{"formula": "Hg2AsF", "sg": "R-3m, no. 166", "case": "under 10 GPa", "xc": "PW91", "electronic DOS in a window of about ±0.2 eV centered on the Fermi energy [states/eV per atom]": 0.232, "average Fermi velocity [10⁵ m/s]": 6.958}
{"formula": "NbWCN", "sg": "Pmm2, no. 25", "case": "-4.5% (010) biaxial strain, out-of-plane dimension fixed", "xc": "PBEsol", "electronic DOS in a window of about ±0.2 eV centered on the Fermi energy [states/eV per atom]": 0.113, "strain energy [meV/atom]": 139.0, "avg. in-plane stress (+ = tension) [GPa]": -51.72}
{"formula": "body-centered cubic Ni", "expt.": "Ni (Fm-3m): ordered moment = 0.6 μB (for Ni, reduced to saturation at 0 K)", "xc": "RPBE", "electronic DOS in a window of about ±0.2 eV centered on the Fermi energy [states/eV per atom]": 1.623, "average Fermi velocity [10⁵ m/s]": 2.703, "spin polarization ratio near the Fermi energy [%]": -70.27, "maximum atom-resolved spin moment [μB]": 0.609}
{"formula": "In", "sg": "Fm-3m, no. 225", "xc": "rev-vdW-DF2", "electronic DOS in a window of about ±0.2 eV centered on the Fermi energy [states/eV per atom]": 0.476, "average Fermi velocity [10⁵ m/s]": 13.73}
{"formula": "VWSe4", "sg": "Cmmm, no. 65", "case": "lattice fixed to that of NbWSe4", "xc": "LDA", "electronic DOS in a window of about ±0.2 eV centered on the Fermi energy [states/eV per atom]": 0.890, "spin polarization ratio near the Fermi energy [%]": 15.55, "maximum atom-resolved spin moment [μB]": 0.550}
{"formula": "Ni3Sn", "sg": "Pmmn, no. 59", "xc": "LDA", "remark": "doubtful", "electronic DOS in a window of about ±0.2 eV centered on the Fermi energy [states/eV per atom]": 0.617}
{"formula": "PtBi2", "sg": "P31m, no. 157", "xc": "PBEsol", "electronic DOS in a window of about ±0.2 eV centered on the Fermi energy [states/eV per atom]": 0.387}
{"formula": "Pr2CN2O2", "sg": "P-3m1, no. 164", "case": "+1.5% [11-20] uniaxial strain, lateral dimensions fixed", "xc": "PBEsol", "electronic DOS in a window of about ±0.2 eV centered on the Fermi energy [states/eV per atom]": 2.569, "spin polarization ratio near the Fermi energy [%]": 100, "maximum atom-resolved spin moment [μB]": 1.874, "strain energy [meV/atom]": 22.18, "uniaxial stress σ (positive in tension) [GPa]": 3.056}
{"formula": "Ti2AlN MAX phase", "case": "under biaxial strain of +1% in the (10-10) plane", "xc": "r2SCAN", "electronic DOS in a window of about ±0.2 eV centered on the Fermi energy [states/eV per atom]": 0.457}
{"formula": "NiCu3Al4", "sg": "P4/mmm, no. 123", "case": "under biaxial strain of -1.5% in the (110) plane", "xc": "vdW-DF-C09", "electronic DOS in a window of about ±0.2 eV centered on the Fermi energy [states/eV per atom]": 0.214}
{"formula": "Co2Ni2SiGe3", "sg": "Pm, no. 6", "case": "under biaxial strain of -0.8% in the (001) plane", "xc": "LDA", "electronic DOS in a window of about ±0.2 eV centered on the Fermi energy [states/eV per atom]": 0.363, "strain energy [meV/atom]": 1.504, "avg. in-plane stress (+ = tension) [GPa]": -2.468}
{"formula": "AgAuCd2As2", "sg": "R3m, no. 160", "case": "lattice fixed to that of AgAuCd2Sb2", "xc": "PBE", "electronic DOS in a window of about ±0.2 eV centered on the Fermi energy [states/eV per atom]": 0.354}
{"formula": "TiGeSi", "sg": "Fdd2, no. 43", "case": "+1.6% (001) biaxial strain, out-of-plane dimension fixed", "xc": "r2SCAN", "electronic DOS in a window of about ±0.2 eV centered on the Fermi energy [states/eV per atom]": 0.349}
{"formula": "rock-salt HfC", "xc": "SCAN", "electronic DOS in a window of about ±0.2 eV centered on the Fermi energy [states/eV per atom]": 0.124}
{"formula": "AgSi3", "sg": "P63/mmc, no. 194", "xc": "PBE", "remark": "doubtful", "electronic DOS in a window of about ±0.2 eV centered on the Fermi energy [states/eV per atom]": 0.368}
{"formula": "TaRhCo2", "sg": "P4/mmm, no. 123", "xc": "r2SCAN+rVV10", "electronic DOS in a window of about ±0.2 eV centered on the Fermi energy [states/eV per atom]": 0.631, "average Fermi velocity [10⁵ m/s]": 3.617}
{"formula": "TaVO4", "sg": "Cmmm", "xc": "r2SCAN+rVV10", "electronic DOS in a window of about ±0.2 eV centered on the Fermi energy [states/eV per atom]": 0.333, "spin polarization ratio near the Fermi energy [%]": 99.99, "maximum atom-resolved spin moment [μB]": 1.823}
{"formula": "MoReS4", "sg": "P-6m2, no. 187", "case": "under 2 GPa", "xc": "LDA", "electronic DOS in a window of about ±0.2 eV centered on the Fermi energy [states/eV per atom]": 0.549, "maximum atom-resolved spin moment [μB]": 0.000}
{"formula": "Pb2BiNbO6", "sg": "P4/mmm, no. 123", "case": "lattice fixed to that of Ba2BiNbO6", "xc": "revPBE", "electronic DOS in a window of about ±0.2 eV centered on the Fermi energy [states/eV per atom]": 0.119}
{"formula": "Ru2Pt", "sg": "P-3m1", "case": "on the lattice of Ru2Co", "xc": "RPBE", "electronic DOS in a window of about ±0.2 eV centered on the Fermi energy [states/eV per atom]": 0.917, "average Fermi velocity [10⁵ m/s]": 5.668}
{"formula": "Sr2TiMnO6", "sg": "P4/mmm, no. 123", "case": "under biaxial strain of +1.6% in the (001) plane", "xc": "SCAN", "remark": "not the ground state; doubtful", "electronic DOS in a window of about ±0.2 eV centered on the Fermi energy [states/eV per atom]": 0.026, "spin polarization ratio near the Fermi energy [%]": -30.65}
{"formula": "Sn3Si7", "sg": "R3m, no. 160", "case": "+1.5% (0001) biaxial strain, out-of-plane dimension fixed", "xc": "TPSS", "electronic DOS in a window of about ±0.2 eV centered on the Fermi energy [states/eV per atom]": 0.035}
{"formula": "B2 AlNi", "sg": "Pm-3m, no. 221", "xc": "PBEsol", "electronic DOS in a window of about ±0.2 eV centered on the Fermi energy [states/eV per atom]": 0.413, "average Fermi velocity [10⁵ m/s]": 7.068}
{"formula": "SnCdS2", "sg": "P4/mmm", "case": "on the lattice of SnGeS2", "xc": "PBEsol", "electronic DOS in a window of about ±0.2 eV centered on the Fermi energy [states/eV per atom]": 0.191}
{"formula": "ZrWC2", "sg": "P-6m2", "xc": "PW91", "electronic DOS in a window of about ±0.2 eV centered on the Fermi energy [states/eV per atom]": 0.642, "average Fermi velocity [10⁵ m/s]": 3.052}
{"formula": "Ru5Ni2Pt", "sg": "Pm, no. 6", "case": "under 6 GPa", "xc": "PBE", "electronic DOS in a window of about ±0.2 eV centered on the Fermi energy [states/eV per atom]": 1.291}
{"formula": "Sc2Pd2Pb", "sg": "P4/mbm, no. 127", "xc": "PBEsol", "electronic DOS in a window of about ±0.2 eV centered on the Fermi energy [states/eV per atom]": 0.573, "G_H [GPa]": 36.30, "Hill-averaged Young's modulus [GPa]": 97.47, "second-order elastic constant C11 [GPa]": 154.3, "second-order elastic constant C12 [GPa]": 81.34, "second-order elastic constant C13 [GPa]": 78.97}
{"formula": "MnZn3", "sg": "Pm-3m, no. 221", "expt.": "MnZn3 (α): ordered moment = 2.5 μB (for Mn, neutron diffraction)", "xc": "BLYP", "remark": "not the ground state", "electronic DOS in a window of about ±0.2 eV centered on the Fermi energy [states/eV per atom]": 0.594, "average Fermi velocity [10⁵ m/s]": 4.954, "spin polarization ratio near the Fermi energy [%]": -33.52, "maximum atom-resolved spin moment [μB]": 2.869}
{"formula": "HfMoVC2", "sg": "R3m, no. 160", "xc": "SCAN", "electronic DOS in a window of about ±0.2 eV centered on the Fermi energy [states/eV per atom]": 0.279}
{"formula": "Mo", "sg": "Im-3m, no. 229", "case": "under 1.5 GPa", "expt.": "Mo (Im-3m): product of resistivity and mean free path = 6.2 10⁻¹⁶ Ω m² (film, 295 K, by Fuchs' model, Fuchs-Sondheimer fit of resistivity against thickness); Mo (Im-3m) at ambient pressure: plasma energy = 7.46 eV (by Drude fit to optical constants)", "xc": "revPBE", "electronic DOS in a window of about ±0.2 eV centered on the Fermi energy [states/eV per atom]": 0.630, "average Fermi velocity [10⁵ m/s]": 7.849, "isotropically averaged Drude plasma energy [eV]": 8.572, "(ρλ)_avg over directions [10⁻¹⁶ Ω m²]": 6.067}
{"formula": "InTe", "sg": "Fm-3m, no. 225", "case": "under uniaxial strain of -1% in the [001] direction", "xc": "PW91", "electronic DOS in a window of about ±0.2 eV centered on the Fermi energy [states/eV per atom]": 0.504, "average Fermi velocity [10⁵ m/s]": 9.164}
{"formula": "AgCuSn", "sg": "I4/mmm, no. 139", "xc": "PBE+D3(BJ)", "electronic DOS in a window of about ±0.2 eV centered on the Fermi energy [states/eV per atom]": 0.315}